DFT results

crystal & space group & case & method & computed band gap E$_{g}$ [eV] & measured \\
\hline
U$_{2}$Co$_{2}$In & P4/mbm & - & HSE06 & 0.0 & - \\
silver indium telluride & Pna2$_{1}$ & (010) facet, 9.1 Å thick & N12-SX & 1.9 & bulk AgInTe2 (I-42d): band gap = 0.95 eV (photoconductivity) \\
YIrPtSi$_{2}$ & P4/nmm & (100) facet, 8.2 Å thick & HSE06 & 0.0 & - \\
TiNiSnS$_{3}$ & P2$_{1}$/m & two-dimensional crystal, 2 ML & HSE06 & 0.0 & - \\
K$_{3}$ReH$_{6}$ & Fm-3m & (110) facet, 9.0 Å thick & TASK & 0.2 & - \\
PtAg$_{2}$ & P-3m1 & (10-11) facet, 11.4 Å thick & HSE06 & 0.0 & - \\
FrAsSe$_{3}$ & P2$_{1}$ & (100) facet, 14.8 Å thick & HSE06 & 1.4 & - \\
9R metallic lithium & R-3m & (0001) facet, 22.3 Å thick & r²SCAN+D4 & 0.0 & bulk Li (R-3m): band gap = 0 eV (a metal, no gap) \\